Calculated properties

Q: What does HISS give for the (11-20) SrTiF6 surface in R-3m (3.6 Å film)?
A: The computed E_gap is 8.03 eV.

Task: estimate the LDA result for CoTe2 in C2/m.
Answer: computed E_gap 0.00 eV
Experiment gives CoTe2 (Pnnm) a band gap of 0 eV (a metal, no gap).

Task: estimate the rMS-RPBEl result for the (11-20) Mg4Pt2GaGe surface in P-6m2 (10.9 Å film).
Answer: computed E_gap 0.00 eV

Task: estimate the mBEEF result for the (100) ScRhPtSn surface in I-4m2 (4.2 Å film).
Answer: computed E_gap 0.00 eV

Q: What does HSE06 give for Mg3AuZn2 in P4/mmm?
A: The computed E_gap is 0.00 eV.

Task: estimate the HSEsol result for the (110) L-Mg2NF surface (8.9 Å film).
Answer: computed E_gap 1.92 eV

Q: What does r2SCAN+D3(BJ) give for Ga2AlTe3 in C2/m?
A: The computed E_gap is 1.52 eV.

Task: estimate the DD-RSH-CAM result for Zn6Sb3AsO12 in Pc.
Answer: computed E_gap 5.62 eV

Task: estimate the MS-PBEl result for the (110) FeAuSb4 surface in P2/m (6.3 Å film).
Answer: computed E_gap 0.00 eV

Task: estimate the BEEF-vdW result for the (101) surface of Fe2CoB2 in P4/mbm (3.8 Å film).
Answer: computed E_gap 0.00 eV

Task: estimate the LC-ωPBE result for Cd3PbTa4O14 in R-3m.
Answer: computed E_gap 8.60 eV

Q: What does HSE06+D3(BJ) give for a sheet of Hf2Ti2Se5Te3 in Pm (3 layers)?
A: The computed E_gap is 0.00 eV.

Task: estimate the r2SCAN result for the (10-10) RhAl2 surface in P-62m (12.3 Å film).
Answer: computed E_gap 0.00 eV

Task: estimate the HSE06 result for Ag2In3Bi in Fmm2.
Answer: computed E_gap 0.00 eV

Q: What does r2SCAN give for the (001) surface of Mg4La3 in I4/mmm (16.5 Å film)?
A: The computed E_gap is 0.00 eV.

Q: What does HSE06 give for the (100) BaCaSb surface in P4/nmm (7.4 Å film)?
A: The computed E_gap is 0.00 eV.